Computed values

Crystal	Symmetry	Case	Theory	Remark	Result	observed
La2Y2TeSe3At4	Cm, #8	-	PET-MAD-S 1.6+D3(BJ) (machine-learned potential)	-	shear modulus (VRH average) 5.30 GPa; polycrystalline Young's modulus (Hill) 14.64 GPa; max. Γ phonon freq. (computed cell) 193.3 cm^-1; VRH Poisson's ratio 0.380	-
bismuth antimonate	I41/a, #88	-	r²SCAN	doubtful: two programs disagree under PBEsol	static dielectric constant ε0 32.9	BiSbO4 (C2/c): static permittivity 20.1 (powder, dielectric measurement at 1 MHz)
SrVAsO6	P312, #149	-	DD-RSH-CAM	-	computed smallest direct gap 4.689 eV	-
YBi2O4Br	P4/mmm, #123	-	rev-vdW-DF2	-	volume 17.4 Å3/atom	volume 17.10 Å³/atom (diffraction)
Sc2MoB6	P6/mmm	-	r²SCAN	-	density 4.935 g/cm³; mean nearest-neighbour (NN) spacing 1.996 angstrom; unit-cell edge length a 5.346 angstrom; c lattice constant 3.409 angstrom; ⟨d⟩ from the Mo site to its 12 NNs 2.450 angstrom	-
Lu4N3	I4/mmm	on the lattice of Y4N3	PBEsol	-	ab-plane electron-phonon resistivity at room temperature 40.09 μΩ cm; phonon-limited resistivity along the c axis at room temperature 47.96 μΩ cm; λe-ph 0.361; electronic mean free path ℓ at room temperature 5.747 nm	-
PbSnS3	C2/m	-	AM05	-	reciprocal of the direction-averaged inverse hole effective mass 0.617 mₑ	-
PbSi3	P3m1, #156	-	r²SCAN	-	computed VBM–CBM gap 0.00 eV	-
TiTaZn4	P4/mmm	-	PBEsol	-	elastic modulus C33 173.7 GPa; elastic modulus C44 110.6 GPa; Drude plasma energy ħω_p averaged over directions 4.870 eV; ħω_p,ab 5.497 eV; ħω_p,c 3.273 eV; (ρλ)_avg over directions 12.38 10⁻¹⁶ Ω m²	-
PbSi3CGe3	Amm2, #38	-	HSE06	-	volume 19.0 Å3/atom	-
Ca3GeF2	Cmcm, #63	-	MS1	-	volume 22.1 Å3/atom	-
Na2LaBiSe3S	Pm	-	LDA	doubtful: it includes the strain energy of another functional's geometry	mixing energy relative to Na2LaBiS4 and Na2LaBiSe4 in the P2/m structure 9.290 meV/atom	-
CuHg2GaS4	I-42m, #121	-	HSEsol	-	computed VBM–CBM gap 1.09 eV	-
Ti2Al3Ag3	Pm, #6	-	LAK	doubtful: the cells may differ in a second way, such as a distortion that only some of them made, so their differences needn't come from the stated change	electronic density of states near the Fermi level (within about 0.4 eV) 0.511 states/eV per atom	-
InGaS3	Cmc21, #36	-2% uniaxial strain along [100]	r2SCAN+D3(BJ)	-	wavenumber of the lowest-lying optical phonon at the Brillouin zone centre (negative if imaginary) 42.13 cm^-1	-
TiHfIr2	P4/mmm, #123	-	PBEsol	without LO-TO splitting	highest optical phonon frequency at Γ 297 cm^-1	-
Ta6PdSb	Pm-3, #200	-	MACE-MPA-0 (machine-learned potential)	without LO-TO splitting	highest optical phonon frequency at Γ 131 cm^-1	-
Ba2AgSb	Fm-3m, #225	-	r2SCAN+D3(BJ)	-	computed smallest direct gap 0.814 eV	-
calcite lutetium borate	R-3c, #167	-	PBEsol	-	bulk modulus 155 GPa	-
NaLiCdTiO4	I-4	-	r²SCAN	-	average high-frequency dielectric constant 3.374; polarization-averaged long-wavelength refractive index 1.837; signed birefringence (nε − nω) 0.057	-
Zn4S2SeTe	P3m1, #156	-	Stillinger-Weber (force field)	-	bulk modulus 98 GPa	-
hcp iridium	-	+1.2% biaxial strain in the (11-20) plane	GFN1-xTB (tight binding)	-	total energy per atom referenced to zero strain 5.908 meV/atom; average in-plane stress (tensile positive) 4.585 GPa	-
KAgZrF6	P312, #149	at 5 GPa	PBEsol	-	wavenumber of the lowest-lying optical phonon at the Brillouin zone centre (negative if imaginary) -67.77 cm^-1; average high-frequency dielectric constant 2.394; polarization-averaged long-wavelength refractive index 1.547; signed birefringence (nε − nω) -0.085	-
ZnCd3SSe2Te	Amm2, #38	-	r²SCAN	-	density 5.373 g/cm³; mean nearest-neighbour (NN) spacing 2.574 angstrom; unit-cell edge length a 4.259 angstrom; b-axis lattice constant 8.609 angstrom; c lattice constant 12.14 angstrom; mean interatomic distance between cadmium and its 4 nearest neighbouring atoms 2.674 angstrom	-